{"formula": "CsCl-type ZrRu", "xc": "DFT (PBEsol)", "near-Fermi-level density of states (DOS, window half-width ≈ 0.2 eV) [states/eV per atom]": 0.304, "mean Fermi velocity ⟨v_F⟩ [10⁵ m/s]": 6.448, "polycrystalline shear modulus in the Voigt-Reuss-Hill approximation [GPa]": 85.66, "Hill-averaged Young's modulus [GPa]": 224.7, "single-crystal elastic constant C11 [GPa]": 356.8, "single-crystal elastic constant C12 [GPa]": 120.0}
{"formula": "B19 MoIr", "sg": "Pmma", "xc": "PW91", "near-Fermi-level density of states (DOS, window half-width ≈ 0.2 eV) [states/eV per atom]": 0.695, "mean Fermi velocity ⟨v_F⟩ [10⁵ m/s]": 5.610}
{"formula": "ScAuSn", "sg": "P63/mmc", "case": "on the lattice of LiAuSn", "xc": "r2SCAN meta-GGA", "near-Fermi-level density of states (DOS, window half-width ≈ 0.2 eV) [states/eV per atom]": 0.766}
{"formula": "Hf2Ge", "sg": "I4/mcm", "case": "(001) in-plane biaxial strain of +2.4%", "xc": "r2SCAN meta-GGA", "remark": "doubtful: the k-mesh, or the interpolation on it, may be too coarse", "near-Fermi-level density of states (DOS, window half-width ≈ 0.2 eV) [states/eV per atom]": 0.286}
{"formula": "WVN2", "sg": "P-6m2", "xc": "r2SCAN meta-GGA", "near-Fermi-level density of states (DOS, window half-width ≈ 0.2 eV) [states/eV per atom]": 0.485, "mean Fermi velocity ⟨v_F⟩ [10⁵ m/s]": 4.363, "polycrystalline shear modulus in the Voigt-Reuss-Hill approximation [GPa]": 239.2, "Hill-averaged Young's modulus [GPa]": 590.2, "single-crystal elastic constant C11 [GPa]": 693.6, "single-crystal elastic constant C12 [GPa]": 176.1}
{"formula": "Hf2InC MAX phase", "sg": "P63/mmc", "xc": "DFT-LDA", "near-Fermi-level density of states (DOS, window half-width ≈ 0.2 eV) [states/eV per atom]": 0.245}
{"formula": "HfTi2C2N", "sg": "P-3m1", "xc": "r2SCAN meta-GGA", "near-Fermi-level density of states (DOS, window half-width ≈ 0.2 eV) [states/eV per atom]": 0.222}
{"formula": "rock-salt ZrN", "sg": "Fm-3m", "xc": "DFT (PBE)", "near-Fermi-level density of states (DOS, window half-width ≈ 0.2 eV) [states/eV per atom]": 0.337, "mean Fermi velocity ⟨v_F⟩ [10⁵ m/s]": 10.10, "direction-averaged Drude plasma frequency [eV]": 8.709, "bulk resistivity × MFP, directional mean [10⁻¹⁶ Ω m²]": 6.688, "experiment": "ZrN (Fm-3m): plasma energy = 7.35 eV (film, 295 K, Drude-Lorentz fit to published optical spectra)"}
{"formula": "W2N", "sg": "I41/amd", "case": "on the lattice of Ti2N", "xc": "revPBE", "near-Fermi-level density of states (DOS, window half-width ≈ 0.2 eV) [states/eV per atom]": 0.718}
{"formula": "rock-salt scandium monosulfide", "sg": "Fm-3m", "xc": "DFT (PBEsol)", "near-Fermi-level density of states (DOS, window half-width ≈ 0.2 eV) [states/eV per atom]": 0.505, "mean Fermi velocity ⟨v_F⟩ [10⁵ m/s]": 7.534, "direction-averaged Drude plasma frequency [eV]": 6.810, "bulk resistivity × MFP, directional mean [10⁻¹⁶ Ω m²]": 8.401}
{"formula": "Ta2PtAl5", "sg": "P4/mmm", "xc": "DFT (PBEsol)", "near-Fermi-level density of states (DOS, window half-width ≈ 0.2 eV) [states/eV per atom]": 0.800, "polycrystalline shear modulus in the Voigt-Reuss-Hill approximation [GPa]": 62.80, "Hill-averaged Young's modulus [GPa]": 165.6, "single-crystal elastic constant C11 [GPa]": 228.5, "single-crystal elastic constant C12 [GPa]": 146.3, "single-crystal elastic constant C13 [GPa]": 99.97}
{"formula": "ZrTiN2", "sg": "R3m", "xc": "DFT-LDA", "near-Fermi-level density of states (DOS, window half-width ≈ 0.2 eV) [states/eV per atom]": 0.403, "mean Fermi velocity ⟨v_F⟩ [10⁵ m/s]": 4.404}
{"formula": "nickel monoboride", "sg": "Cmcm", "case": "(001)-plane biaxial strain: +3%, cell clamped out of plane", "xc": "LDA (VWN)", "near-Fermi-level density of states (DOS, window half-width ≈ 0.2 eV) [states/eV per atom]": 0.315, "mean Fermi velocity ⟨v_F⟩ [10⁵ m/s]": 4.263}
{"formula": "bcc molybdenum", "case": "shear strain of +3% between the [001] and [110] directions", "xc": "DFT (PBE)", "near-Fermi-level density of states (DOS, window half-width ≈ 0.2 eV) [states/eV per atom]": 0.633, "mean Fermi velocity ⟨v_F⟩ [10⁵ m/s]": 7.743, "direction-averaged Drude plasma frequency [eV]": 8.513, "bulk resistivity × MFP, directional mean [10⁻¹⁶ Ω m²]": 6.119, "shearing stress (τ) [GPa]": 3.232, "experiment": "Mo (Im-3m): product of resistivity and mean free path = 7.7 10⁻¹⁶ Ω m² (film, 295 K, by Fuchs' model, Fuchs-Sondheimer fit of resistivity against thickness); unstrained Mo (Im-3m): plasma energy = 7.46 eV (by Drude fit to optical constants)"}
{"formula": "HfTiCN", "sg": "P3m1", "case": "constrained to the HfMoCN lattice", "xc": "DFT (PBEsol)", "near-Fermi-level density of states (DOS, window half-width ≈ 0.2 eV) [states/eV per atom]": 0.631, "mean Fermi velocity ⟨v_F⟩ [10⁵ m/s]": 3.065, "direction-averaged Drude plasma frequency [eV]": 4.130, "in-plane Drude plasma frequency [eV]": 3.889, "ω_p ∥ c [eV]": 4.574, "bulk resistivity × MFP, directional mean [10⁻¹⁶ Ω m²]": 10.07}
{"formula": "NbTa2C3", "sg": "I4/mmm", "xc": "r2SCAN meta-GGA", "near-Fermi-level density of states (DOS, window half-width ≈ 0.2 eV) [states/eV per atom]": 0.269, "polycrystalline shear modulus in the Voigt-Reuss-Hill approximation [GPa]": 235.3, "Hill-averaged Young's modulus [GPa]": 570.1, "single-crystal elastic constant C11 [GPa]": 636.4, "single-crystal elastic constant C12 [GPa]": 240.2, "single-crystal elastic constant C13 [GPa]": 119.4}